MACE-MPA-0 (machine-learned potential) predicts that Ca4Hf3S12Zr [#6] has a volume per atom of 21.8 A^3/atom. PBE gives HfSi2 [Fddd] a volume per atom of 16.3 A^3/atom. Experiment gives HfSi2 (Cmcm) a volume of 16.23 Å³/atom (diffraction). PBEsol gives manganese disulphide (MnS2) [#205] a volume per atom of 13.4 A^3/atom. PET-OMAD-S (machine-learned potential) gives GeSn [#156] a volume per atom of 28.7 A^3/atom. SevenNet-l3i5 (machine-learned potential) predicts that Ga4In3LuO12 [#146] has a volume per atom of 12.1 A^3/atom. SevenNet-l3i5 (machine-learned potential) gives N3Sc2Y [#139] a volume per atom of 12.7 A^3/atom. r2SCAN predicts that Ga4AlPAs4 [Imm2] has a volume per atom of 22.3 A^3/atom. PET-OMat-S (machine-learned potential) gives CuIr3 [#221] a volume per atom of 14.1 A^3/atom. MACE-MPA-0 (machine-learned potential) gives O4TiZr [#14] a volume per atom of 11.9 A^3/atom. RPBE predicts that HfZrSi2S2 [Imma] has a volume per atom of 17.2 A^3/atom. MACE-MPA-0 (machine-learned potential) gives AsMgNa [#129] a volume per atom of 23.3 A^3/atom. When it is measured, the volume is 23.26 Å³/atom (diffraction). MACE-MPA-0 (machine-learned potential) gives Na2O6IBr [P21] a volume per atom of 16.4 A^3/atom. r2SCAN predicts that Ge2Si9Sn [#8] has a volume per atom of 21.6 A^3/atom. PBE+D4 gives Ba2BiCaN [#123] a volume per atom of 31.4 A^3/atom. PBE predicts that B2 LiMg has a volume per atom of 20.2 A^3/atom. EAM (force field) gives NiPd2Pt2 [#8] a volume per atom of 14.0 A^3/atom.